{"formula": "Al2PSb", "sg": "R3m", "xc": "HSE06@PBE", "theoretical band gap [eV]": 0.95}
{"formula": "tetragonal Ta2W", "sg": "P4/mmm", "case": "neutral tantalum vacancy (next to 8 W), simulation box of 24 atoms", "xc": "r2SCAN meta-GGA", "mean outward NN displacement Δr around the defect [Å]": -0.040, "maximum host-atom displacement [Å]": 0.041}
{"formula": "spinel Cu2GeO4", "sg": "I41/amd", "xc": "PBE+D3", "mean density of states in a window of roughly ±0.4 eV centred on E_F [states/eV per atom]": 0.516}
{"formula": "monoclinic ordered Hf0.5Zr0.5Ge2SiO8", "sg": "C2/m", "xc": "DFT (PBE)", "electron effective mass [m_e]": 0.38}
{"formula": "tetragonal Li4OI2", "sg": "I4/mmm", "case": "two-dimensional structure, 3 layers thick", "xc": "HSE06@PBE", "theoretical lowest direct bandgap [eV]": 5.665}
{"formula": "Ga3AlO6", "sg": "Cm", "case": "Sc substituting for Ga (site 3 of 3), 1 in 9", "xc": "DFT (PBEsol)", "theoretical maximum bandgap in the neighbourhood of the Fermi energy [eV]": 2.767, "theoretical ε(lowest unoccupied) − ε(highest occupied) [eV]": 2.767, "experiment": "Al0.5Ga1.5O3 (alloy, monoclinic beta, C2/m): band gap 5.15 eV (film, XPS energy loss onset)"}
{"formula": "tetragonal PtS", "sg": "P42/mmc", "case": "nitrogen atom occupying a sulfur lattice site, substitution level 1/16", "xc": "r2SCAN meta-GGA", "substitution energy E_sub [eV]": 3.29}
{"formula": "rhombohedral K4BePAs", "sg": "R3m", "case": "neutral antisite phosphorus on the beryllium sublattice, simulation box of 28 atoms", "xc": "DFT (PBE)", "remark": "doubtful", "theoretical maximum bandgap in the neighbourhood of the Fermi energy [eV]": 0.568}
{"formula": "2H-ScCuO2(11-20) surface", "sg": "P63/mmc", "case": "6.4 Å thick", "xc": "HSEsol", "ionization potential [eV]": 5.02}
{"formula": "trigonal Zn3SSeTe", "sg": "P3m1", "case": "chlorine atom occupying a sulfur lattice site (site 2 of 2), substitution level 1/6", "xc": "DFT-LDA", "remark": "doubtful: it includes the strain energy of another functional's geometry", "substitution energy E_sub [eV]": 1.13}
{"formula": "monoclinic ordered Si0.5Ge2.5N4", "sg": "Pm", "case": "neutral nitrogen vacancy (site 3 of 8), simulation box of 28 atoms", "xc": "DFT (PBEsol)", "mean outward NN displacement Δr around the defect [Å]": -0.118, "maximum host-atom displacement [Å]": 0.163}
{"formula": "monoclinic ordered Mg0.4Cd0.4Zn0.2Te", "sg": "Cm", "case": "neutral tellurium vacancy (next to 1 Cd, 2 Mg and 1 Zn), simulation box of 30 atoms", "xc": "HSE03", "theoretical maximum bandgap in the neighbourhood of the Fermi energy [eV]": 2.201, "theoretical ε(lowest unoccupied) − ε(highest occupied) [eV]": 2.201}
{"formula": "orthorhombic ordered Ga0.6Al0.4P0.8As0.2(100) surface", "sg": "Imm2", "case": "3.9 Å thick", "xc": "HSE06@PBE", "E_vac − E_CBM [eV]": 3.45}
{"formula": "Cu2WS4", "sg": "P-42m", "case": "sheet, 1 layer", "xc": "r2SCAN+D3(BJ)", "E_vac − E_CBM [eV]": 4.08}
{"formula": "CsRbH4P2O8", "sg": "Pm", "xc": "DFT (PBE)", "volumetric mass density [g cm⁻³]": 2.880, "average nearest-neighbor distance [Å]": 1.474, "cell parameter a [Å]": 4.957, "length of lattice vector b [Å]": 6.360, "c-axis length [Å]": 7.856, "lattice parameter β (conventional cell) [deg]": 106.3}
{"formula": "orthorhombic ordered Hf0.5Ti0.5GeSi(110) surface", "sg": "F222", "case": "6.5 Å thick", "xc": "DFT (PBEsol)", "specific surface energy [J/m²]": 1.82}
{"formula": "Mg2Pb", "case": "(110)-oriented film, thickness ~10 Å, Sn replacing the outermost Pb atoms", "xc": "DFT (PBE)", "E_vac − E_CBM [eV]": 3.56}
{"formula": "Ga5P4As", "sg": "R3m", "case": "(11-20) surface, 3.9 Å film", "xc": "r2SCAN meta-GGA", "ionization potential [eV]": 5.77}
{"formula": "TiSiC2", "sg": "P63mc", "case": "neutral Ti vacancy, 32-atom cell, from the pure elements", "xc": "DFT (PBE)", "ΔE_f [eV]": 7.10}
{"formula": "zinc-blende GaAs", "case": "germanium atom occupying an arsenic lattice site, substitution level 1/16", "xc": "DFT (PBEsol)", "theoretical maximum bandgap in the neighbourhood of the Fermi energy [eV]": 0.339, "theoretical ε(lowest unoccupied) − ε(highest occupied) [eV]": 0.000, "experiment": "undoped GaAs (zincblende, F-43m): band gap 1.42 eV (298 K)"}
{"formula": "In2NP", "sg": "P3m1", "case": "(11-20) surface, 7.8 Å film", "xc": "LAK", "remark": "doubtful: it includes the strain energy of another functional's geometry", "specific surface energy [J/m²]": 0.50}
{"formula": "monoclinic Cu3In2AlO6", "sg": "C2/m", "xc": "RPBE", "theoretical band gap [eV]": 0.71}
{"formula": "rock-salt BaS", "case": "lanthanum atom occupying a barium lattice site, with 6.25% lanthanum", "xc": "DFT (PBEsol)", "remark": "doubtful", "net μ_spin per cell [μB]": 0.169, "maximum spin magnetic moment on a single atom [μB]": 0.012}
{"formula": "tetragonal Mg2AlN2I", "sg": "I-4m2", "case": "neutral iodine vacancy, simulation box of 30 atoms", "xc": "HSE03", "remark": "doubtful", "theoretical maximum bandgap in the neighbourhood of the Fermi energy [eV]": 0.851}
{"formula": "orthorhombic ordered Hf0.5Ti0.5Si2(010) surface", "sg": "Amm2", "case": "7.2 Å thick", "xc": "RPBE", "work function Φ [eV]": 4.39}
{"formula": "triclinic Ga2Al5As7", "sg": "P1", "case": "neutral arsenic vacancy (site 2 of 4), simulation box of 28 atoms", "xc": "DFT (PBEsol)", "theoretical maximum bandgap in the neighbourhood of the Fermi energy [eV]": 0.544, "theoretical ε(lowest unoccupied) − ε(highest occupied) [eV]": 0.000}
{"formula": "monoclinic ordered Cd0.4Zn0.6S", "sg": "Cm", "case": "neutral sulfur vacancy (site 2 of 5), 30-atom cell, μ_i = μ_i(pure element)", "xc": "PET-MAD-S 1.6 (machine-learned potential)", "ΔE_f [eV]": 3.67}
{"formula": "TaNb3O8", "sg": "Cmmm", "case": "(010) surface, 7.0 Å film", "xc": "DFT (PBE)", "specific surface energy [J/m²]": 0.87}
{"formula": "tetragonal ordered In0.5Al0.5Sb", "sg": "P-4m2", "case": "germanium atom occupying an antimony lattice site, substitution level 1/16", "xc": "DFT (PBE)", "remark": "doubtful", "substitution energy E_sub [eV]": 0.67}
{"formula": "tetragonal CrNbO4", "sg": "I41md", "xc": "PBE+rVV10L+U", "maximum spin magnetic moment on a single atom [μB]": 2.857}
{"formula": "cubic TaRu3", "sg": "Pm-3m", "xc": "PET-OMAD-S (machine-learned potential)", "ΔE_f [eV atom⁻¹]": -0.20}
{"formula": "tetragonal Au(001) surface", "sg": "I4/mmm", "case": "5.7 Å thick", "xc": "DFT-LDA", "remark": "doubtful", "mean density of states in a window of roughly ±0.2 eV centred on E_F [states/eV per atom]": 0.317}